First-principles data

an independent-particle absorption spectrum with spin-orbit coupling (r2SCAN, with HSE06's shift) gives Ag3CuIr4(SO4)8 (space group C2/m) (gap: HSE06, wavelength: 589, thickness: 500) a calculated height of the onset of absorption above the band gap with spin-orbit coupling of 0.04 eV, a refractive index at 589 nm with spin-orbit coupling of 1.94 and a birefringence at 589 nm with spin-orbit coupling of 0.154. DFT-r2SCAN predicts that MnGa4Al (space group I4/mcm) has a bulk modulus of 71 GPa. DFT-r2SCAN predicts that KAg7(P2O7)4 (space group C2) has a calculated band gap of 0.17 eV. DD-RSH-CAM, as a correction to r2SCAN+rVV10 gives the (110) surface plane of ZnAl2GeN4 (space group I-42m) an ionisation energy by DD-RSH-CAM of 7.29 eV and an electron affinity by DD-RSH-CAM of 2.37 eV. DFT-r2SCAN predicts that the (116) surface plane of Ni3Pt4Zn (space group I4/mmm) has a work function of 4.88 eV. r2SCAN+rVV10 gives CdAs4 (space group P4_12_12) a volume of 24.1 Å³/atom. G0W0@r2SCAN (with r2SCAN's spin-orbit coupling added) gives zinc-blende InP (space group F-43m) a calculated excess of the least direct gap over the band gap by G0W0 with spin-orbit coupling of 0.00 eV. DFT-r2SCAN predicts that Pd2ZrIn (space group Fm-3m) (non-spin-polarized) has a volume of 17.8 Å³/atom. DFT-r2SCAN gives Ca5Si3 (space group I4/mcm) (anion: Si) an energy of hydrolysis to SiH4 of -2.97 eV per H₂O. DFT-r2SCAN gives the (110) surface plane of LaGdAl4 (space group F-43m) a surface energy of 1.24 J/m2. DFT-r2SCAN gives Y4Se3S2 (space group C2/m) a net magnetic moment of 0.00 μB/atom. r2SCAN+rVV10 predicts that the (001) surface of ZrPd6Bi (space group P4/mmm) has a surface energy of 1.36 J/m2. DFT-r2SCAN predicts that Zr2ZnAs (space group Amm2) has a density of 7.20 g/cm³, an energy above competing phases of 56 meV/atom, a cohesive energy of 4.77 eV/atom and a states at Fermi level of 0.55 per eV per atom. DFT-r2SCAN gives AuW23N48 (space group P1) (remark: the magnetic order is undecided) a net magnetic moment of 0.04 μB/atom. DFT-r2SCAN gives the (010) surface plane of Na3Li (space group Immm) a surface energy of 0.26 J/m2. DFT-r2SCAN predicts that Y2P4O13 (space group C2/c) has an electronic permittivity by r2SCAN of 2.76. DFT-HSE06 predicts that Ba17GaCr12S36 (space group P1) has a volume of 23.7 Å³/atom. DFT-HSE06 gives AgIn11(PF6)12 (space group P-3m1) a calculated band gap of 5.14 eV. DFT-HSE06 gives MgGa2SiN4 (space group I-42m) a formation energy of -0.88 eV/atom. DFT-HSE06 predicts that monoclinic AlNbO4 has a calculated band gap of 5.12 eV. DFT-r2SCAN predicts that Ba2CaP2 (space group P2_1/c) has an electronic permittivity by r2SCAN of 6.83. the study of adsorption in HSE06 (starting from r2SCAN's structures) predicts that the (20-1) surface of TiTa2Se4 (space group C2/m) has an adsorption energy of O by HSE06 of -0.124 eV. DFT-r2SCAN predicts that the (01-12) surface of Ti3N2 (space group R-3c) has a surface energy of 2.27 J/m2. DFT-HSE06 predicts that AgBi3Ge6O18 (space group P1) has a calculated band gap of 2.13 eV. DFT-r2SCAN predicts that the (11-2) surface plane of Fe7Ni3 (space group C2/m) has a surface energy of 2.30 J/m2. r2SCAN+rVV10 predicts that ReSi2 (space group I4/mmm) has a volume of 13.0 Å³/atom. Measurements on ReSi2 (I4/mmm) find a volume of 12.58 Å³/atom (diffraction). DFT-r2SCAN predicts that In2Ti2O7 (space group Pnma) has a formation energy of -2.58 eV/atom. DFT-r2SCAN predicts that Y2ZnGe3 (space group Pnma) has a volume of 20.9 Å³/atom. r2SCAN+rVV10 gives Bi2SiO5 (space group Cmc2_1) a shear modulus of 53 GPa and a Young's modulus of 133 GPa. DFT-r2SCAN predicts that a neutral missing oxygen atom in NaPd3O4 (space group Pm-3n) (oxygen-rich environment) has a formation energy of 2.75 eV. DFT-r2SCAN gives the (103) surface plane of ThAu2Al2 (space group P4/nmm) a work function of 4.13 eV. DFT-r2SCAN gives Rb3NaMo2O8 (space group P-3m1) a density of 3.88 g/cm³, an energy above competing phases of -3 meV/atom and a cohesive energy of 4.93 eV/atom.